Co1 Ni4 Si10 (#71), biaxial ε_∥ = +2.4%, (001) plane by PBEsol -> lattice constant a 3.891 Å, b-axis length 5.468 Å, lattice constant c 18.64 Å, theoretical density 4.812 g cm⁻³, ⟨d_NN⟩ 2.318 Å, shortest Si–neighbor distance in the first coordination shell 2.300 Å
C1 N1 Ti2 (#25), uniaxial [010] strain of +0.8% by r2SCAN -> lattice constant a 2.678 Å, b-axis length 2.998 Å, lattice constant c 5.136 Å, theoretical density 4.903 g cm⁻³, ⟨d_NN⟩ 2.175 Å, shortest C–neighbor distance in the first coordination shell 2.169 Å
rutile iridium dioxide by PBE -> lattice constant a 4.540 Å, lattice constant c 3.189 Å, theoretical density 11.33 g cm⁻³, ⟨d_NN⟩ 1.981 Å, shortest O–neighbor distance in the first coordination shell 1.981 Å, longest center-to-vertex distance in the O coordination polyhedron 2.014 Å; vs measured: a = 4.49, c = 3.14 Å (rutile), density = 11.7 g/cm³
S1 Se1 Zn2 (#156), uniaxial [112̄0] strain of -2% by PBEsol -> lattice constant a 3.883 Å, lattice constant c 12.79 Å, theoretical density 4.877 g cm⁻³, ⟨d_NN⟩ 2.353 Å, shortest Zn–neighbor distance in the first coordination shell 2.316 Å, longest center-to-vertex distance in the Zn coordination polyhedron 2.442 Å
Mo1 Si4 Ti2 Zr1 (#6), uniaxial [001] strain of -1% by PBE -> lattice constant a 5.067 Å, b-axis length 3.722 Å, lattice constant c 6.509 Å, theoretical density 5.348 g cm⁻³, ⟨d_NN⟩ 2.507 Å, shortest Zr–neighbor distance in the first coordination shell 2.618 Å
Ca3PSb (Pmm2) by PBEsol -> lattice constant a 4.566 Å, b-axis length 5.253 Å, lattice constant c 7.021 Å, theoretical density 2.692 g cm⁻³, ⟨d_NN⟩ 2.902 Å, shortest P–neighbor distance in the first coordination shell 2.837 Å
As2 Se1 Te2 (#12) by PBE+D3(BJ) -> lattice constant a 14.35 Å, b-axis length 3.940 Å, lattice constant c 9.084 Å, theoretical density 6.293 g cm⁻³, ⟨d_NN⟩ 2.622 Å, conventional unit-cell parameter β 95.72 degrees
6H-silicon carbide (#186), biaxial ε_∥ = -1.2%, (112̄0) plane by PBEsol -> lattice constant a 3.055 Å, lattice constant c 14.93 Å, theoretical density 3.285 g cm⁻³, ⟨d_NN⟩ 1.869 Å, shortest Si–neighbor distance in the first coordination shell 1.868 Å, longest center-to-vertex distance in the Si coordination polyhedron 1.879 Å; vs measured: unstrained SiC (6H, P63mc): density = 3.21 g/cm³; unstrained SiC (hexagonal, P63mc): a = 3.081, c = 15.1 Å (long-period hexagonal polytype, not 2H wurtzite)
Mo1 Si6 W2 (#21), uniaxial [001] strain of +0.5% by PBE -> lattice constant a 4.607 Å, b-axis length 7.987 Å, lattice constant c 6.665 Å, theoretical density 8.560 g cm⁻³, ⟨d_NN⟩ 2.581 Å, shortest Mo–neighbor distance in the first coordination shell 2.590 Å
KLuHf2O6 (Amm2), at 15 GPa by PBEsol -> lattice constant a 7.992 Å, b-axis length 5.537 Å, lattice constant c 5.637 Å, theoretical density 8.881 g cm⁻³, ⟨d_NN⟩ 2.078 Å, mean bond length between the Lu site and its 5 nearest neighbours 2.282 Å
Si3 Sn2 (#44), biaxial ε_∥ = +0.5%, (100) plane by PBEsol -> lattice constant a 4.108 Å, b-axis length 20.88 Å, lattice constant c 5.929 Å, theoretical density 4.201 g cm⁻³, ⟨d_NN⟩ 2.460 Å, shortest Si–neighbor distance in the first coordination shell 2.353 Å
NbMoO5 (Amm2) by PBEsol -> lattice constant a 3.795 Å, b-axis length 3.829 Å, lattice constant c 12.87 Å, theoretical density 4.772 g cm⁻³, ⟨d_NN⟩ 1.896 Å
Cs1 F7 Fe2 (#140) by PBE+U -> lattice constant a 5.542 Å, lattice constant c 21.27 Å
C2 N3 Ti5 (#12), biaxial ε_∥ = +1%, (001) plane by r2SCAN -> lattice constant a 9.663 Å, b-axis length 4.310 Å, lattice constant c 6.777 Å, theoretical density 5.114 g cm⁻³, ⟨d_NN⟩ 2.118 Å, shortest C–neighbor distance in the first coordination shell 2.103 Å
IrCo3Si8 (R-3m), at 4 GPa by r2SCAN -> lattice constant a 3.760 Å, lattice constant c 37.96 Å, theoretical density 6.363 g cm⁻³, ⟨d_NN⟩ 2.277 Å, mean bond length between the Ir site and its 8 nearest neighbours 2.443 Å
NaFeAsO4 (R-3) by PBE+U -> lattice constant a 5.103 Å, lattice constant c 26.98 Å
Cd1 Cu2 S2 Sn1 Te2 (#42), biaxial ε_∥ = +2%, (001) plane by PBEsol -> lattice constant a 8.435 Å, b-axis length 8.444 Å, lattice constant c 11.29 Å, theoretical density 5.597 g cm⁻³, ⟨d_NN⟩ 2.439 Å, shortest Sn–neighbor distance in the first coordination shell 2.509 Å
In2Ga3AlSb6 (Pmm2), +1.2% biaxial strain in the (100) plane by PBEsol -> lattice constant a 4.383 Å, b-axis length 13.46 Å, lattice constant c 6.334 Å, theoretical density 5.316 g cm⁻³, ⟨d_NN⟩ 2.701 Å, shortest In–neighbor distance in the first coordination shell 2.805 Å
Zn2SeTe (R3m) by PBE -> lattice constant a 4.220 Å, lattice constant c 20.65 Å, theoretical density 5.277 g cm⁻³, ⟨d_NN⟩ 2.534 Å, shortest Te–neighbor distance in the first coordination shell 2.625 Å, longest center-to-vertex distance in the Te coordination polyhedron 2.671 Å
Fe2SSe (P4/nmm), +3% biaxial strain in the (001) plane by rev-vdW-DF2 (remark: doubtful) -> lattice constant a 3.708 Å, lattice constant c 10.11 Å, theoretical density 5.320 g cm⁻³, ⟨d_NN⟩ 2.245 Å, shortest S–neighbor distance in the first coordination shell 2.187 Å, longest center-to-vertex distance in the S coordination polyhedron 2.187 Å
Co3Au3Sb2 (P4mm) by PBEsol -> lattice constant a 3.957 Å, lattice constant c 8.025 Å, theoretical density 13.37 g cm⁻³, ⟨d_NN⟩ 2.648 Å
Ga2AlBN4 (P3m1), at 8 GPa by PBEsol -> lattice constant a 2.982 Å, lattice constant c 9.819 Å, theoretical density 5.123 g cm⁻³, ⟨d_NN⟩ 1.761 Å, shortest Al–neighbor distance in the first coordination shell 1.844 Å, longest center-to-vertex distance in the Al coordination polyhedron 1.845 Å
NiCO3 (R-3c), +1% uniaxial strain along [11-20] by r2SCAN -> lattice constant a 4.599 Å, lattice constant c 14.56 Å, theoretical density 4.405 g cm⁻³, ⟨d_NN⟩ 1.445 Å, shortest O–neighbor distance in the first coordination shell 1.290 Å, longest center-to-vertex distance in the O coordination polyhedron 1.291 Å; vs measured: unstrained NiCO3 (R-3c): density = 4.39 g/cm³ (298 K); unstrained NiCO3 (calcite type, R-3c): a = 4.608, c = 14.805 Å
Pb5S4Se (Immm) by PBE -> lattice constant a 4.275 Å, b-axis length 6.055 Å, lattice constant c 21.39 Å, theoretical density 7.459 g cm⁻³, ⟨d_NN⟩ 3.002 Å
Li2ZrN2 (P-3m1), +1.5% uniaxial strain along [11-20] by PBEsol -> lattice constant a 3.267 Å, lattice constant c 5.404 Å, theoretical density 4.388 g cm⁻³, ⟨d_NN⟩ 2.099 Å, shortest Li–neighbor distance in the first coordination shell 2.067 Å, longest center-to-vertex distance in the Li coordination polyhedron 2.279 Å; vs measured: unstrained Li2ZrN2 (P-3m1): a = 3.282, c = 5.46 Å
Br1 Cl2 Tl3 (#187) by PBE -> lattice constant a 4.521 Å, lattice constant c 12.15 Å, theoretical density 5.899 g cm⁻³, ⟨d_NN⟩ 3.285 Å
Ga1 In2 Sb3 (#9), biaxial ε_∥ = +0.5%, (010) plane by r2SCAN -> lattice constant a 13.63 Å, b-axis length 7.807 Å, lattice constant c 8.741 Å, theoretical density 5.544 g cm⁻³, ⟨d_NN⟩ 2.720 Å, shortest Sb–neighbor distance in the first coordination shell 2.659 Å
Pb3Zn2SeTe4 (C2/m), +1.6% uniaxial strain along [100] by r2SCAN -> lattice constant a 17.12 Å, b-axis length 4.432 Å, lattice constant c 11.21 Å, theoretical density 6.838 g cm⁻³, ⟨d_NN⟩ 2.731 Å, shortest Zn–neighbor distance in the first coordination shell 2.565 Å
As3 P1 Ta2 (#8), uniaxial [001] strain of -2% by PBEsol -> lattice constant a 9.198 Å, b-axis length 3.345 Å, lattice constant c 7.543 Å, theoretical density 10.07 g cm⁻³, ⟨d_NN⟩ 2.551 Å, shortest As–neighbor distance in the first coordination shell 2.405 Å
Na2Cu4S3 (C2/m), -2.4% biaxial strain in the (010) plane by r2SCAN -> lattice constant a 15.59 Å, b-axis length 3.853 Å, lattice constant c 9.953 Å, theoretical density 4.628 g cm⁻³, ⟨d_NN⟩ 2.380 Å, shortest Cu–neighbor distance in the first coordination shell 2.245 Å; vs measured: Na2Cu4S3 (C2/m): a = 15.63, b = 3.86, c = 10.33 Å (diffraction, on the paper's own axes); unstrained Na2Cu4S3 (Ag4K2S3 type, C2/m): density = 4.45 g/cm³ (single crystal, directly measured density)
Co1 Fe4 Ni4 Pt1 (#6), biaxial ε_∥ = +3%, (001) plane by PBE -> lattice constant a 4.533 Å, b-axis length 2.656 Å, lattice constant c 10.32 Å, theoretical density 9.604 g cm⁻³, ⟨d_NN⟩ 2.517 Å, shortest Ni–neighbor distance in the first coordination shell 2.491 Å
O4 Pb3 Zn1 (#99) by PBE+D3(BJ) -> lattice constant a 4.018 Å, lattice constant c 9.101 Å, theoretical density 8.487 g cm⁻³, ⟨d_NN⟩ 2.226 Å, shortest O–neighbor distance in the first coordination shell 2.041 Å, longest center-to-vertex distance in the O coordination polyhedron 2.355 Å